First-principles data

With DFT (PBEsol), we obtain for Y$_3$PdCd$_2$ (P$\bar{3}$m1, trigonal) a ΔH$_f$ of -0.52 eV/atom.
Calculations on MnRh$_2$Cd$_4$ (P4/mmm, tetragonal) with DFT (PBEsol) yield a N(E) within ~0.4 eV of E$_F$ of 0.543 states/eV per atom, a Hill-averaged shear modulus G$_H$ of 30.11 GPa, a Young's modulus E in the Hill approximation of 82.90 GPa, a single-crystal elastic constant C11 of 166.0 GPa, a single-crystal elastic constant C12 of 61.53 GPa and a single-crystal elastic constant C13 of 106.7 GPa.
Calculations on MnCo4Pt (P2/m) with DFT (r2SCAN) yield a computed bandgap energy of 0.00 eV.
Calculations on Li$_3$AgI$_4$ (Pc, monoclinic) with DFT (PBEsol) yield a ΔH$_f$ of -1.12 eV/atom.
Calculations on Cu$_2$SrSe$_2$ (P$\bar{3}$m1, trigonal) with MACE-MPA-0+D3(BJ) (machine-learned potential) (remark: doubtful: the cell is unstable against strain in DFT) yield a single-crystal elastic constant C11 of 113.0 GPa, a single-crystal elastic constant C12 of 49.60 GPa, a single-crystal elastic constant C13 of 44.04 GPa, a single-crystal elastic constant C33 of 125.9 GPa and a single-crystal elastic constant C44 of -13.82 GPa.
Calculations on AlFeNi$_2$C (P4/mmm, tetragonal) with DFT (PBEsol) yield a ΔH$_f$ of -0.25 eV/atom.
With DFT (PBEsol), we obtain for AgZnTe2 (Cm) a ρ$_{calc}$ of 6.181 g/cm³ and an average nearest-neighbor distance of 2.634 Å.
With HSEsol, we obtain for IrSbTe (P2$_1$/c, monoclinic) a computed bandgap energy of 0.41 eV.
With r2SCAN+D3(BJ), we obtain for V$_3$NbW$_2$Ag$_2$ (Pmm2, orthorhombic) (pressure: 3 GPa) a N(E) within ~0.2 eV of E$_F$ of 0.985 states/eV per atom.
With r2SCAN+D3(BJ)-ATM, we obtain for C10H4Br4N2 (Cc) (at 4 GPa) a volume per atom of 12.6 Å³ per atom. In experiments on C10H4Br4N2 (Cc) at ambient pressure, the volume is 15.21 Å³/atom (110 K, diffraction).
With hybrid DFT (HSE06), we obtain for Pb$_5$CdSeTe$_5$ (P3m1, trigonal) ((0001) plane strained biaxially by -0.8%) a length of lattice vector a of 4.480 Å, a lattice parameter c of 22.28 Å, a ρ$_{calc}$ of 7.996 g/cm³, an average nearest-neighbor distance of 3.132 Å, a shortest Pb nearest-neighbour distance of 3.064 Å and a maximum distance from Pb to its first-shell neighbors of 3.296 Å.
With DFT (PBEsol), we obtain for CuSi (P63/mmc) (remark: doubtful) a N(E) within ~0.2 eV of E$_F$ of 0.382 states/eV per atom.